First-principles data

## MgB4 (space group Pnma)
revTPSS results
volume: 8.8 Å³ per atom
experiment: volume = 9.04 Å³/atom (diffraction)

## LaRu₄Sb₁₂ (space group Im-3)
AM05 results
bulk modulus: 106 GPa
experiment: bulk modulus = 98 GPa

## vacancy-ordered double perovskite Cs₂SnBr₆ (space group Fm-3m), structure relaxed with r2SCAN+rVV10
HISS results
calculated least direct gap: 2.81 eV

## orthorhombic PbBr₂
rev-vdW-DF2 results
lattice constant a: 8.020 Å
lattice constant b: 4.742 Å
lattice constant c: 9.652 Å
experiment: a = 8.059, b = 4.732, c = 9.54 Å (diffraction, on the paper's own axes)

## MoPt2-type VPt2 (space group Immm)
vdW-DF3-opt2 results
net magnetic moment: 0.00 μB per atom

## L12 ScPt₃
r2SCAN meta-GGA results
volume: 15.8 Å³ per atom
experiment: volume = 15.50 Å³/atom (diffraction)

## Tl3CuNb2Se12 (space group P21/c), on the r2SCAN+rVV10 structure
PBE0 results
calculated least direct gap: 2.34 eV

## spinel CdCr2Se4 (space group Fd-3m), on the r2SCAN structure
r²SCAN with its own U and V results
spin moment of Cr: 3.32 μB

## wurtzite-stannite Cu₂CdGeS₄ (space group Pmn2₁)
revPBE+D3 results
volume: 19.3 Å³ per atom
experiment: volume = 19.85 Å³/atom (diffraction)

## GaV₄S₈ (space group F-43m)
PBE0 results
calculated band gap: 1.72 eV
experiment: band gap = 0.26 eV (cubic lacunar spinel, single crystal, 300 K, infrared reflectivity)

## MoBr₃ (space group Pmmn)
BEEF-vdW, with its ensemble's spread results
formation energy: -0.60 eV per atom
experiment: MoBr3 (phase not stated): formation enthalpy = -284 kJ/mol (298 K)

## Sm2Mn3Sb4S12 (space group C2/m)
SCAN results
remark: in its own antiferromagnetic order; 4f moments left out
net magnetic moment: 0.00 μB per atom

## FeB-type YPt
vdW-DF-cx results
lattice constant a: 6.944 Å
lattice constant b: 4.481 Å
lattice constant c: 5.528 Å

## CdSiO₃ (space group P2₁/c)
RPBE results
calculated band gap: 2.54 eV
experiment: band gap = 5.1 eV (powder, 10 K, synchrotron UV-VUV luminescence excitation edge)

## CrB-type YSi (space group Cmcm)
BEEF-vdW results
formation energy: -0.84 eV per atom
experiment: formation enthalpy = -135 kJ/mol (298 K)

## tetragonal KBH₄
DFT (PBE) results
formation energy: -0.40 eV per atom
experiment: KBH4 (Fm-3m): formation enthalpy = -227.4 kJ/mol (298 K)

## Cs₂Ba₃(P₂O₇)₂ (space group P2₁2₁2₁)
DFT (PBEsol) results
volume: 17.5 Å³ per atom
experiment: volume = 17.60 Å³/atom (296 K, diffraction)

## Sn₂P₂S₆ (space group Pc)
DFT (PBEsol) results
volume: 22.2 Å³ per atom
experiment: volume = 22.86 Å³/atom (diffraction)

## FeB-type LaSi (space group Pnma)
HSE06 hybrid DFT results
lattice constant a: 8.366 Å
lattice constant b: 4.054 Å
lattice constant c: 6.041 Å
experiment: a = 8.392, b = 3.999, c = 6.062 Å (X-ray diffraction, on the paper's own axes)

## cubic EuF₂
vdW-DF-cx results
remark: without LO-TO splitting
highest zone-center phonon frequency: 281 cm⁻¹

## AlB2-type MgB2 (space group P6/mmm)
SCAN results
longitudinal speed of sound: 11.0 km/s
transverse speed of sound: 6.87 km/s
Debye temperature: 1037 K
experiment: Debye temperature = 1050 K (calorimetric, specific heat)

## Zn2P2S6 (space group C2/m)
r²SCAN-L results
calculated band gap: 2.24 eV
experiment: band gap = 3.4 eV

## wurtz-kesterite Li₂ZnSnSe₄
r²SCAN+D4 results
calculated least direct gap: 2.09 eV
experiment: band gap = 2.0 eV (powder, diffuse reflectance)

## NaOsO3 (space group Pnma)
r²SCAN+rVV10 results
lattice constant a: 5.361 Å
lattice constant b: 7.538 Å
lattice constant c: 5.292 Å
experiment: a = 5.338, b = 5.383, c = 7.582 Å (orthorhombic perovskite, single crystal, Pbnm setting, single-crystal XRD, on the paper's own axes)

## InBr3 (space group C2/m)
HSE06 hybrid DFT results
volume: 37.0 Å³ per atom
experiment: volume = 30.33 Å³/atom (diffraction)

## orthorhombic Sb2Se3 (space group Pnma)
PBE+D3 results
volume: 26.4 Å³ per atom
experiment: volume = 27.09 Å³/atom (diffraction)

## ZrTe₃O₈ (space group Ia-3)
r²SCAN+rVV10 results
formation energy: -1.80 eV per atom

## BGO (Bi₄Ge₃O₁₂)
revPBE results
formation energy: -1.34 eV per atom

## chalcopyrite ZnSnP2 (space group I-42d)
r²SCAN, at 300 K with vibrations results
volume: 22.8 Å³ per atom

## WOCl₄ (space group I4)
DFT-LDA results
highest phonon at Γ with LO-TO splitting: 882 cm⁻¹

## T′-Nd₂CuO₄ (space group I4/mmm)
r²SCAN+D4 results
remark: the highest polar mode's
TO phonon at Γ: 515 cm⁻¹

## Ba3V4O13 (space group C2/c)
r²SCAN+D4 results
static dielectric constant: 9.6
experiment: static permittivity = 9.6 (polycrystal, microwave dielectric measurement)